First-principles data

| Compound | Space group | System | Theory | Remark | Result | measured |
|---|---|---|---|---|---|---|
| AgCuSe | Cmcm, No. 63 | at 15 GPa | DFT (PBEsol) | - | calculated density 9.568 g cm⁻³; avg. NN distance rNN 2.561 Å; distance from copper to the closest atom in its first coordination shell 2.467 Å; distance from Cu to its farthest first-shell neighbor 2.468 Å; volume change -24.69 % | AgCuSe (eucairite) at ambient pressure: density 7.7 g/cm³ |
| Ta2O5 | Pmmn, No. 59 | -1% (001) biaxial strain | DFT (PBE) | - | calculated smallest valence-to-conduction band gap at the same k-point 3.100 eV | unstrained Ta2O5 (Amm2): band gap 4.0 eV (powder, diffuse reflectance) |
| SnO2 | P6222, No. 180 | - | PET-OMat-S (machine-learned potential) | - | V/N 23 Å³ per atom | SnO2 (P42/mnm): volume 11.97 Å³/atom (diffraction) |
| Sc4InGaN6 | Pm, No. 6 | - | DFT-LDA | doubtful: it includes the strain energy of another functional's geometry | enthalpy of formation -1.8 eV per atom | - |
| PdNiB2 | Pmn21, No. 31 | in the unit cell of FeNiB2 | DFT (PBEsol) | - | avg. NN distance rNN 1.920 Å; average distance from the Pd site to its 7 nearest neighbors 2.196 Å | - |
| CaCuP | P63/mmc, No. 194 | +1.5% (0001) biaxial strain | r2SCAN meta-GGA | - | V/N 19 Å³ per atom | - |
| SiO2 | P1 | -1.2% biaxial strain in the (001) plane | DFT (PBEsol) | doubtful | hole eff. mass (directional harmonic avg.) 5.001 m_0 | - |
| ordered Zr0.25Ti0.75O2 | Cm, No. 8 | at 5 GPa | rigid-ion Morse (force field) | - | V/N 13 Å³ per atom | - |
| PdTa2S5Se | - | sheet, +2% uniaxial strain along a shortest lattice vector | DFT (PBEsol) | - | lattice constant a 3.313 Å; unit-cell parameter b 18.08 Å; avg. NN distance rNN 2.406 Å; distance between the outermost atomic planes 3.579 Å; distance from palladium to the closest atom in its first coordination shell 2.316 Å; distance from Pd to its farthest first-shell neighbor 2.439 Å | - |
| nitratine (NaNO3) | R-3c, No. 167 | (0001) plane strained biaxially by +2.4%, remaining dimensions unchanged | HSE06@PBE | - | calculated smallest valence-to-conduction band gap at the same k-point 5.418 eV | - |
| Ge2SiN4 | P21/m | +0.75% biaxial strain in the (001) plane | DFT (PBEsol) | - | V/N 12 Å³ per atom | - |
| Cr2AgTe4 | Fd-3m, No. 227 | -1% (001) biaxial strain | vdW-DF-cx | - | near-Fermi-level density of states (DOS, window half-width ≈ 0.4 eV) 0.321 states/eV per atom; spin polarization P close to the Fermi level 37.96 %; maximum local spin moment 2.899 μB | - |
| MgSiO3 | Imm2, No. 44 | Imm2 before geometry optimization | HSE06@PBE | - | calculated bandgap 6.5 eV | MgSiO3 (enstatite, Pbca): band gap 8.8 eV (300 K, normal-incidence specular reflectance) |
| TiHfCN | P4/mmm, No. 123 | - | optB88-vdW | - | near-Fermi-level density of states (DOS, window half-width ≈ 0.2 eV) 0.290 states/eV per atom; ⟨vF⟩ 6.698 10⁵ m/s | - |
| Fe5Co3B4 | Cm, No. 8 | -1.6% (010) biaxial strain | MACE-MPA-0 (machine-learned potential) | - | V/N 9 Å³ per atom | - |
| Al3NPAs | P3m1, No. 156 | -0.75% [0001] uniaxial strain | PBE+D3 | - | ΔE vs. the undeformed cell 0.422 meV atom⁻¹; tension-positive uniaxial stress -1.018 GPa | - |
| ZnGeAs2 | R3m | +3.6% shear strain between [1-100] and [0001] | r2SCAN meta-GGA | - | avg. NN distance rNN 2.420 Å; distance from zinc to the closest atom in its first coordination shell 2.384 Å; distance from Zn to its farthest first-shell neighbor 2.539 Å | - |
| ordered In0.5Sc0.5N | Pna21, No. 33 | +2.4% [100] uniaxial strain | PET-OMAD-S (machine-learned potential) | - | V/N 15 Å³ per atom | - |
| RuSi | F-43m | - | PET-OMAD-S (machine-learned potential) | - | energy difference ΔE with respect to the P213 phase 1079 meV atom⁻¹ | - |
| SnSi2 | I-4m2 | on the lattice of GeSi2 | DFT (PBEsol) | - | near-Fermi-level density of states (DOS, window half-width ≈ 0.2 eV) 0.043 states/eV per atom; GH 35.48 GPa; Young's modulus (Voigt–Reuss–Hill average) 97.80 GPa; elastic modulus C11 187.0 GPa; elastic modulus C12 103.5 GPa; elastic modulus C13 116.2 GPa | - |
| ZrTaTi2Si4 | Pmmm, No. 47 | -2.4% (100) biaxial strain | BLYP | - | calculated bandgap 0.0 eV | - |
| Fe2Co2N | P4/mmm, No. 123 | +0.8% (001) biaxial strain | MACE-MPA-0 (machine-learned potential) | - | V/N 11 Å³ per atom | - |
| BiSb5Te9 | Cm, No. 8 | - | PBE+D3(BJ) | - | V/N 32 Å³ per atom | - |
| Sc2PBr | P4/mmm | at 12 GPa | DFT (PBEsol) | - | volume change -10.19 % | - |
| GaBi | Pm-3m, No. 221 | - | r2SCAN meta-GGA | - | enthalpy of formation 0.2 eV per atom | - |
| AgBF4 | Cmcm, No. 63 | - | r2SCAN meta-GGA | without LO-TO splitting | top zone-centre optical mode 1069 cm⁻¹ | - |
| ordered W0.5Mo0.5Si2 | P2, No. 3 | - | SevenNet-0 (machine-learned potential) | - | GH 40.66 GPa; Young's modulus (Voigt–Reuss–Hill average) 114.4 GPa | - |
| LiIn3 | P63/mmc, No. 194 | - | DFT (PBE) | - | enthalpy of formation -0.1 eV per atom | - |
| ordered MoSe0.75Te1.25 | Pm, No. 6 | - | HSE06@PBE | - | calculated smallest valence-to-conduction band gap at the same k-point 1.226 eV | - |
| MnSnTa2O8 | C2/m | +0.8% biaxial strain in the (100) plane | PET-OMat-S (machine-learned potential) | - | V/N 15 Å³ per atom | - |
| HfWO5 | I4mm, No. 107 | - | MACE-MPA-0 (machine-learned potential) | - | V/N 20 Å³ per atom | - |
| HgZnTe2 | P63mc | - | vdW-DF2 | - | V/N 37 Å³ per atom | - |